First-principles data

Formula	Space group	System	Method	Remark	Calculated band gap E_g [eV]	measured
Co2Ni2Si3Ge	P1, no. 1	2/2 SL	DFT-PBEsol	-	0.00	-
orthorhombic calcium chloride	Pnnm, no. 58	-	DFT (LDA)	-	5.17	band gap 10.5 eV (single crystal, XPS and quantum yield)
Al2AsSb	R3m, no. 160	-	RPBE	-	0.58	-
gallium telluride	-	nanosheet, bilayer, 0° twist, Te atop Ga	GLLB-SC	-	1.44	-
Cs2AgAuO2	C2/m	1 + 1 superlattice	DFT-r2SCAN	-	1.64	-
Cd2PCl	-	nanosheet	PBE+D3(BJ)	-	0.00	-
Cd2MgZnS2Se2	P3m1, no. 156	1/1 SL	DFT-PBEsol	-	1.33	-
ZrSeTe	C2/m, no. 12	-	PBE+D3(BJ)	-	0.00	-
ScVSiGe	P21, no. 4	2/2 SL	WC	-	0.00	-
Hf2CoP	P21/m, no. 11	-	DFT-PBEsol	-	0.00	-
Al2GeI2	-	nanosheet, bilayer, parallel stacking, I over I	PBE+D3(BJ)	-	0.00	-
B2S2Te	-	sheet, two layers, turned 180°, S over S	DFT (LDA)	-	0.00	-
TaWGeSi3	Cm, no. 8	-	DFT-PBEsol	-	0.00	-
cubic SrTiO3	Pm-3m	-	DFT (LDA)	-	1.77	band gap 3.2 eV (298 K)
HfZrC2	P-6m2	-	WC	-	0.00	-
BiSbSe2Te	-	nanosheet	r²SCAN+D3(BJ)	-	1.15	-
MgZnCd2O4	Cm, no. 8	1/1 SL	DFT-PBE	-	0.57	-
BiSbSeTe2	-	nanosheet, bilayer, 180° twist, Te on top of Se	DFT-HSE06	-	0.74	-
InGaAl2N4	Pm, no. 6	2/2 SL	DFT-PBE	-	1.50	-
Fe2CoAg	Pmmm, no. 47	-	DFT-PBE	-	0.00	-
InAlAsP	Pmm2, no. 25	-	DFT (LDA)	-	0.69	-
MgCdSi2As2P2	C2	1 + 1 superlattice	HSE06@PBE	-	1.97	-
CaZrIr4	Pmma, no. 51	2/2 SL	DFT-PBEsol	-	0.00	-
Li6O2BrCl	P4/mmm, no. 123	1/1 SL	HSE06@PBE	-	6.22	-
CuAgGa2O4	P3m1, no. 156	1/1 SL	DFT-HSE06	-	0.00	-
GeSb2S4	-	sheet	rev-vdW-DF2	doubtful: the gap is so narrow that the bands may be crossed or inverted	0.09	-
2H-CuScO2	P63/mmc	-	DFT-HSE06	-	3.77	CuScO2 (phase not stated): band gap 3.5 eV
CuPt-ordered InAlP2	-	-	HSE06@PBE	-	2.09	Al0.5In0.5P (alloy, F-43m): smallest direct gap 2.69 eV (film, 5 K)
zirconium disulfide	-	nanosheet, bilayer, parallel stacking, S over S	DFT-HSE06	-	1.78	-
SiSSe	-	nanosheet, bilayer, 180° twist, Se on top of Si	HSE06@PBE	-	1.05	-
GaBP2	P3m1, no. 156	-	PBE0@PBE	-	1.66	-
WSTe	-	nanosheet, bilayer, 0° twist, S atop Te	DFT-r2SCAN	doubtful: the gap is so narrow that the bands may be crossed or inverted	0.14	-